Computed values

When AlP (F-43m) is measured, the smallest direct gap is 3.6 eV (cubic, 4.2 K, at Γ point). DFT-LDA gives zinc-blende AlP (F-43m) a computed min. direct gap of 2.880 eV.
DFT-LDA predicts that GeSiO4 (Cmmm) (+3% biaxial strain in the (001) plane) has a computed min. direct gap of 3.047 eV.
GGA-PBEsol predicts that KNaNbO$_{6}$Sb (F$\bar{4}$3m, cubic) (ε$_{biax}$ = -1.5% in the (110) plane) has a computed min. direct gap of 2.466 eV.
HSE06@PBE gives Hg$_{3}$Mg$_{2}$STe$_{4}$ (Cm, monoclinic) a computed min. direct gap of 0.910 eV.
HSEsol predicts that a nanosheet of ordered W$_{0.5}$Mo$_{0.5}$S$_{2}$ (in-plane strain: +0.75%, biaxial) has a computed min. direct gap of 2.314 eV.
GW (G₀W₀@PBE) predicts that vacancy-ordered double perovskite Cs2PdCl6 (Fm-3m) has a computed min. direct gap of 3.913 eV.
HSE03 predicts that α-germanium monotelluride has a computed min. direct gap of 0.636 eV.
Measurements on Li3Sb (Fm-3m) find a smallest direct gap of 3.1 eV (film, optical). GW (G₀W₀@PBEsol) predicts that Li3Sb (Fm-3m) (+2.4% biaxial strain in the (111) plane, other dimensions held) has a computed min. direct gap of 2.626 eV.
GGA-PBE predicts that gallium vanadate (Cmmm, orthorhombic) (pressure: 15 GPa) has a computed min. direct gap of 0.402 eV.
SCAN predicts that GeHfO$_{8}$Ti$_{2}$ (Pmm2, orthorhombic) (ε$_{biax}$ = -2% in the (001) plane) has a computed min. direct gap of 3.211 eV.
HSE06 hybrid DFT gives pyrochlore AgTaO3 (Fd-3m) a computed min. direct gap of 3.175 eV.
rev-vdW-DF2 gives B6N5As (P-6m2) (on the lattice of B6N5P) (remark: doubtful: the gap is so narrow that the bands may be crossed or inverted) a computed min. direct gap of 0.607 eV.
In experiments on In0.5Ga0.5N (alloy, wurtzite, P63mc), the band gap is 1.75 eV (film, 295 K, optical absorption). GW (G₀W₀@PBE) gives InGaN2 (P3m1) (+2% biaxial strain in the (0001) plane, other dimensions held) a computed min. direct gap of 0.384 eV.
PBE0@PBE predicts that W3MoSe5Te3 (P3m1) (remark: doubtful: the step to a band edge, which was taken from another method's bands, may not hold here) has a computed min. direct gap of 1.480 eV.
HSE06@PBE gives BaSrZr2O6 (Cmcm) (-1.6% biaxial strain in the (001) plane) a computed min. direct gap of 5.232 eV.
GLLB-SC predicts that Li4SnCO6 (C2) (at 16 GPa) has a computed min. direct gap of 6.815 eV.
HSE06@PBE gives BrCsI$_{5}$RbSi (Imm2, orthorhombic) (ε$_{biax}$ = +0.8% in the (001) plane) a computed min. direct gap of 1.116 eV.
r2SCAN meta-GGA gives ordered Ge$_{0.9}$Si$_{0.1}$ (R3m, rhombohedral) a computed min. direct gap of 0.693 eV.
HSE06@PBE predicts that ordered Sn$_{0.25}$Ge$_{0.75}$O$_{2}$ (Cmmm, orthorhombic) has a computed min. direct gap of 2.972 eV.
HSE06 hybrid DFT gives a nanosheet of molybdenum(IV) sulfide (in-plane uniaxial ε = +1.6%, ⊥ shortest lattice translation) a computed min. direct gap of 2.071 eV.
Experiment gives CaF2 (Fm-3m) a smallest direct gap of 12.1 eV (far-UV reflectance). GW (G₀W₀@PBE) predicts that calcium fluoride (Fm$\bar{3}$m, cubic) has a computed min. direct gap of 10.95 eV.
PBEsol+D3(BJ) gives Ga2Al2P3As (Pm) a computed min. direct gap of 1.304 eV.
HSE06@PBE gives ordered Hf$_{0.5}$Zr$_{0.5}$O$_{2}$ (Pc, monoclinic) a computed min. direct gap of 6.304 eV.
GGA-PBEsol predicts that cesium silver oxide (Cs$_{3}$AgO) (P6$_{3}$/mmc, hexagonal) (ε$_{biax}$ = -2% in the (10$\bar{1}$0) plane) has a computed min. direct gap of 1.429 eV.
HSE06@PBE predicts that AlBNP (P$\bar{6}$m2, hexagonal) (ε$_{biax}$ = +1.5% in the (0001) plane) has a computed min. direct gap of 1.575 eV.
GGA-PBE predicts that AlAs$_{4}$In$_{5}$P$_{2}$ (Pm, monoclinic) (ε$_{biax}$ = -2.4% in the (001) plane, all other strains zero) has a computed min. direct gap of 0.160 eV.
HSE06@PBE gives rubidium selenide (Rb$_{2}$Se$_{3}$) (Cmc2$_{1}$, orthorhombic) ([010] axis strained uniaxially by -0.75%) a computed min. direct gap of 1.441 eV.
BLYP predicts that a nanosheet of tungsten disulphide has a computed min. direct gap of 1.943 eV.
In experiments on PbSe (Fm-3m), the smallest direct gap is 0.29 eV (rocksalt, 300 K, direct). PBEsol0 gives clausthalite (lead(II) selenide) a computed min. direct gap of 1.284 eV.
In the lab, Mg0.5Zn0.5O (alloy, P63mc) shows a band gap of 4.5 eV (film). vdW-DF-cx predicts that ordered Mg$_{0.5}$Zn$_{0.5}$O (Fmm2, orthorhombic) has a computed min. direct gap of 1.889 eV.
DFT-LDA predicts that scandium indium gallium nitride (ScIn$_{2}$GaN$_{4}$) (Cmmm, orthorhombic) ([001] axis strained uniaxially by +2.25%) has a computed min. direct gap of 0.349 eV.
When unstrained HfO2 (phase not stated) is measured, the smallest direct gap is 5.9 eV. GGA-PBE predicts that HfO2 (P42/nmc) (+4.5% shear strain between [100] and [001]) has a computed min. direct gap of 4.794 eV.